Computed values

We ran PW91 on CsCl-type ruthenium monosilicide and found that its volume is 12.9 Å³/atom.
We ran DFT (PBEsol) on delafossite ScCuO2 (#166) (biaxial ε_∥ = +2%, (10-10) plane) (remark: without LO-TO splitting) and found that its highest zone-center phonon is 656 cm-1.
When rock-salt BaO (Fm-3m) is calculated with DFT-LDA, the bulk modulus is 86 GPa. Measurements on it find a bulk modulus of 66.2 GPa (6-coordinated).
When ordered Ta0.5Nb0.5W (#216) is calculated with DFT (PBEsol) (remark: doubtful), the electron-phonon coupling constant λ is 0.390.
When Rb2PdC2 (#164) is calculated with DFT (PBEsol), the shear modulus (Hill average) is 14.90 GPa, the Young's modulus (Hill average) is 39.15 GPa, the elastic constant C11 is 36.14 GPa, the elastic constant C12 is 17.45 GPa and the elastic constant C13 is 10.22 GPa.
When Al2BAs3 (#119) (biaxial ε_∥ = -0.5%, (110) plane) is calculated with HSE06 hybrid DFT, the theoretical smallest direct gap is 1.571 eV.
When hcp hafnium (#194) (pressurized to 4 GPa) is calculated with revPBE, the volume is 22.2 Å³/atom. When Hf (P63/mmc) at ambient pressure is measured, the volume is 22.38 Å³/atom (diffraction).
When CaAl2Si2 (#164) is calculated with DFT-LDA, the density of states within about 0.2 eV of the Fermi level is 0.147 states/eV per atom.
When TiMoC (I41md) is calculated with optB88-vdW, the formation energy is -0.45 eV/atom.
We ran r2SCAN meta-GGA on La3YN (#221) (remark: without LO-TO splitting) and found that its highest zone-center phonon is 202 cm-1.
When InBN2 (#115) (biaxial ε_∥ = -2%, (001) plane) is calculated with DFT (PBEsol), the strain normal to the (001) plane is 1.416 %.
We ran AM05 on ordered Sc0.5Al0.5N (#156) (biaxial ε_∥ = +2.4%, (0001) plane) and found that its theoretical smallest direct gap is 2.883 eV.